Computed values

With DFT (r2SCAN), we obtain for ZnMoN2 [P6_3/mmc] (600 K) a lattice contribution to the thermal conductivity parallel to a of 8.4 W/m·K, a κL along b of 8.4 W/m·K and a lattice thermal conductivity κl in the c direction of 3.0 W/m·K.
Calculations on γ-GaSe [R3m] (300 K) with r2SCAN+rVV10 yield a κph of 18 W/m·K, a lattice thermal conductivity without isotope scattering of 19 W/m·K, a phonon thermal conductivity κph in grains of size 100 nm of 8.1 W/m·K, a phonon thermal diffusivity of 11 mm²/s, an isochoric heat capacity Cv of 1.59 MJ/(m³ K) and a mode-heat-capacity-weighted average anharmonic linewidth as a percentage of frequency of 0.69. In experiments on GaSe (P-6m2), the thermal conductivity is 2 W/(m K) (single crystal, along c, 300 K, read from curves of Guseinov & Rasulov 1966).
Calculations on CaMnSnO4 [Imma] (300 K) with r2SCAN+U yield a κph of 6.9 W/m·K, a lattice thermal conductivity without isotope scattering of 6.9 W/m·K, a phonon thermal conductivity κph in grains of size 100 nm of 4.6 W/m·K, a phonon thermal diffusivity of 2.8 mm²/s, an isochoric heat capacity Cv of 2.43 MJ/(m³ K) and a mode-heat-capacity-weighted average anharmonic linewidth as a percentage of frequency of 2.5.
With DFT (r2SCAN), we obtain for AgScSi2O6 [C2/c] (300 K) a lattice contribution to the thermal conductivity parallel to a of 2.6 W/m·K, a κL along b of 2.2 W/m·K and a lattice thermal conductivity κl in the c direction of 4.6 W/m·K.
With DFT (r2SCAN), we obtain for MgAs4 [P4_12_12] (600 K) a lattice contribution to the thermal conductivity parallel to a of 1.6 W/m·K, a κL along b of 1.6 W/m·K and a lattice thermal conductivity κl in the c direction of 1.3 W/m·K.
Calculations on AcSI [R-3m] (at 600 K) with r2SCAN+rVV10 yield a lattice contribution to the thermal conductivity parallel to a of 1.8 W/m·K, a κL along b of 1.8 W/m·K and a lattice thermal conductivity κl in the c direction of 0.37 W/m·K.
Calculations on SrCa5Te6 [C2/m] (at 300 K) with r2SCAN+rVV10 yield a κph of 6.8 W/m·K, a lattice thermal conductivity without isotope scattering of 7.0 W/m·K, a phonon thermal conductivity κph in grains of size 100 nm of 3.9 W/m·K, a phonon thermal diffusivity of 5.6 mm²/s, an isochoric heat capacity Cv of 1.22 MJ/(m³ K) and a mode-heat-capacity-weighted average anharmonic linewidth as a percentage of frequency of 1.3.
Calculations on Cd2GeP4 [Pnma] (600 K) with DFT (r2SCAN) yield a lattice contribution to the thermal conductivity parallel to a of 1.5 W/m·K, a κL along b of 3.2 W/m·K and a lattice thermal conductivity κl in the c direction of 2.0 W/m·K.
With DFT (r2SCAN), we obtain for Sr4Zr4O11 [Pm] (300 K) a lattice contribution to the thermal conductivity parallel to a of 2.7 W/m·K, a κL along b of 2.1 W/m·K and a lattice thermal conductivity κl in the c direction of 2.7 W/m·K.
Calculations on YCuSe2 [P3m1] (at 300 K) with DFT (r2SCAN) yield a κph of 3.3 W/m·K, a lattice thermal conductivity without isotope scattering of 3.3 W/m·K, a phonon thermal conductivity κph in grains of size 100 nm of 2.0 W/m·K, a phonon thermal diffusivity of 1.9 mm²/s, an isochoric heat capacity Cv of 1.72 MJ/(m³ K) and a mode-heat-capacity-weighted average anharmonic linewidth as a percentage of frequency of 4.2.
With DFT (r2SCAN), we obtain for Zr2RuPdBi2 [I-42d] (300 K) a lattice contribution to the thermal conductivity parallel to a of 8.3 W/m·K, a κL along b of 8.3 W/m·K and a lattice thermal conductivity κl in the c direction of 8.3 W/m·K.
With r2SCAN+rVV10, we obtain for AlOCl [Pca2_1] (600 K) a lattice thermal conductivity κl in the c direction of 4.5 W/m·K.
With DFT (r2SCAN), we obtain for YVOSe2 [C2/m] (at 600 K) a κph of 1.7 W/m·K, a lattice thermal conductivity without isotope scattering of 1.7 W/m·K, a phonon thermal conductivity κph in grains of size 100 nm of 1.5 W/m·K, a phonon thermal diffusivity of 0.75 mm²/s, an isochoric heat capacity Cv of 2.24 MJ/(m³ K) and a mode-heat-capacity-weighted average anharmonic linewidth as a percentage of frequency of 4.7.
Calculations on TiMnRhGe [F-43m] (300 K) with DFT (r2SCAN) yield a κph of 18 W/m·K, a lattice thermal conductivity without isotope scattering of 19 W/m·K, a phonon thermal conductivity κph in grains of size 100 nm of 12 W/m·K, a phonon thermal diffusivity of 6.1 mm²/s, an isochoric heat capacity Cv of 2.87 MJ/(m³ K) and a mode-heat-capacity-weighted average anharmonic linewidth as a percentage of frequency of 0.34.
With r2SCAN+rVV10, we obtain for GaS [R3m] (300 K) a lattice contribution to the thermal conductivity parallel to a of 40 W/m·K, a κL along b of 40 W/m·K and a lattice thermal conductivity κl in the c direction of 2.5 W/m·K. In experiments on GaS (P63/mmc), the thermal conductivity is 10 W/(m K) (single crystal, in the basal plane, 295 K, steady-state heat flow).
Calculations on Nb3Au2 [I4/mmm] (600 K) with DFT (r2SCAN) (remark: metallic, and in good metals electrons carry most of the heat; by r2SCAN, their part is 26 W/(m K) at 300 K; the lattice part leaves out scattering by electrons, so may be too high) yield a lattice contribution to the thermal conductivity parallel to a of 3.4 W/m·K, a κL along b of 3.4 W/m·K and a lattice thermal conductivity κl in the c direction of 1.9 W/m·K.